First-principles data

Within DFT (r2SCAN), NSnTi2 (space group R-3m, rhombohedral) is found to have a density of states within about 0.2 eV of the Fermi level of 0.687 states/eV per atom and a mean Fermi velocity of 3.990 10⁵ m/s.
Within BLYP, Al4NbRu5 (space group P4/mmm, tetragonal) is found to have a density of states within about 0.2 eV of the Fermi level of 0.660 states/eV per atom.
Hg3La2Sr (space group P4/mmm, tetragonal) (+4.5% shear deformation between [100] and [001]) was studied in r²SCAN+SOC, where its density of states within about 0.2 eV of the Fermi level equals 0.913 states/eV per atom, its energy relative to the unstrained cell equals 4.364 meV/atom and its shear stress equals 1.042 GPa.
Zr6InAl (space group Pm-3) was studied in WC, where its density of states within about 0.2 eV of the Fermi level equals 1.190 states/eV per atom.
Cu2GaZr (space group Fm-3m, cubic) was studied in DFT (LDA), where its density of states within about 0.2 eV of the Fermi level equals 0.288 states/eV per atom and its mean Fermi velocity equals 7.595 10⁵ m/s.
AgCu2Al (space group P4/mmm) was studied in PBEsol+SOC, where its density of states within about 0.2 eV of the Fermi level equals 0.275 states/eV per atom and its mean Fermi velocity equals 10.59 10⁵ m/s.
Within vdW-DF3-opt2, La2Rh (space group R-3m, rhombohedral) is found to have a density of states within about 0.2 eV of the Fermi level of 1.064 states/eV per atom and a mean Fermi velocity of 3.634 10⁵ m/s.
Within HISS, In2RhSc3 (space group P4/mmm, tetragonal) is found to have a density of states within about 0.2 eV of the Fermi level of 0.416 states/eV per atom.
In experiments on CoFe0.5Al0.5 (Pm-3m), the ordered moment is 2.68 μB (film, 10 nm, for Fe, 300 K, XMCD sum rules). Within hybrid DFT (HSE06), AlCo2Fe (space group Fm-3m, cubic) (under uniaxial strain of -0.75% in the [111] direction) is found to have a density of states within about 0.2 eV of the Fermi level of 0.332 states/eV per atom, a spin polarisation near the Fermi level of -15.37 %, a largest spin moment on one atom of 3.172 μB, an energy relative to the unstrained cell of 0.500 meV/atom and a uniaxial stress, positive in tension of -2.555 GPa.
Within optB86b-vdW, Zr2Co (space group I4/mcm) is found to have a density of states within about 0.2 eV of the Fermi level of 1.156 states/eV per atom.
AlCTaTi (space group P63mc, hexagonal) was studied in DFT (LDA), where its density of states within about 0.2 eV of the Fermi level equals 0.346 states/eV per atom.
Ag2LaY3 (space group P4/mmm, tetragonal) was studied in SG4, where its density of states within about 0.2 eV of the Fermi level equals 1.141 states/eV per atom.
Within DFT (r2SCAN), SrY3Zn2 (space group P4/mmm, tetragonal) is found to have a density of states within about 0.2 eV of the Fermi level of 1.290 states/eV per atom, a Drude plasma energy (mean over directions) of 2.988 eV, a Drude plasma energy (in the basal plane) of 3.280 eV, a Drude plasma energy (along c) of 2.294 eV, a resistivity times mean free path, ρλ (mean over directions) of 15.17 10⁻¹⁶ Ω m² and a resistivity times mean free path, ρλ (in the basal plane) of 13.04 10⁻¹⁶ Ω m².
AgZn2Zr (space group Fm-3m, cubic) was studied in PBEsol+SOC, where its density of states within about 0.2 eV of the Fermi level equals 0.454 states/eV per atom, its mean Fermi velocity equals 5.039 10⁵ m/s, its shear modulus (Hill average) equals 45.50 GPa, its Young's modulus (Hill average) equals 121.2 GPa, its elastic constant C11 equals 158.7 GPa and its elastic constant C12 equals 100.8 GPa.
CHf2N (space group Pmma, orthorhombic) (with the lattice vectors of Nb2CN) was studied in DFT (LDA), where its density of states within about 0.2 eV of the Fermi level equals 0.269 states/eV per atom.
Within DFT (LDA), Ga2PSb (space group C2/m, monoclinic) is found to have a density of states within about 0.2 eV of the Fermi level of 0.429 states/eV per atom and a mean Fermi velocity of 9.056 10⁵ m/s.
Within vdW-DF2, Cu2NiPt (space group P4/mmm, tetragonal) is found to have a density of states within about 0.2 eV of the Fermi level of 1.352 states/eV per atom, a Drude plasma energy (mean over directions) of 5.554 eV, a Drude plasma energy (in the basal plane) of 5.933 eV, a Drude plasma energy (along c) of 4.705 eV, a resistivity times mean free path, ρλ (mean over directions) of 8.064 10⁻¹⁶ Ω m² and a resistivity times mean free path, ρλ (in the basal plane) of 6.919 10⁻¹⁶ Ω m².
CuLaSi (space group P63/mmc, hexagonal) (with the lattice vectors of LaZnSi) was studied in hybrid DFT (HSE06), where its density of states within about 0.2 eV of the Fermi level equals 0.441 states/eV per atom.
MgNSr3 (space group Pm-3m, cubic) was studied in SOGGA, where its density of states within about 0.2 eV of the Fermi level equals 0.770 states/eV per atom, its shear modulus (Hill average) equals 23.61 GPa, its Young's modulus (Hill average) equals 58.02 GPa, its elastic constant C11 equals 66.07 GPa, its elastic constant C12 equals 20.41 GPa and its elastic constant C44 equals 24.15 GPa.
CGe4Sn (space group I-4m2, tetragonal) (-0.75% biaxial strain parallel to (001)) was studied in hybrid DFT (HSE06) (remark: doubtful: the average over energy may be far from the value at the Fermi level itself, and can even change the other way), where its density of states within about 0.2 eV of the Fermi level equals 0.089 states/eV per atom.
Within WC, Nb2W (space group I4/mmm, tetragonal) is found to have a density of states within about 0.2 eV of the Fermi level of 0.977 states/eV per atom and a mean Fermi velocity of 5.224 10⁵ m/s.
AgCuPbSe4Zn (space group I-4, tetragonal) was studied in DFT (LDA), where its density of states within about 0.2 eV of the Fermi level equals 0.294 states/eV per atom, its shear modulus (Hill average) equals 19.23 GPa, its Young's modulus (Hill average) equals 52.45 GPa, its elastic constant C11 equals 79.65 GPa, its elastic constant C12 equals 57.27 GPa and its elastic constant C13 equals 56.18 GPa.
InNZr2 (space group R-3m, rhombohedral) was studied in r²SCAN+SOC, where its density of states within about 0.2 eV of the Fermi level equals 0.435 states/eV per atom and its mean Fermi velocity equals 3.958 10⁵ m/s.
Al2AsIn2N2P (space group Pmm2, orthorhombic) was studied in TM, where its density of states within about 0.2 eV of the Fermi level equals 0.243 states/eV per atom.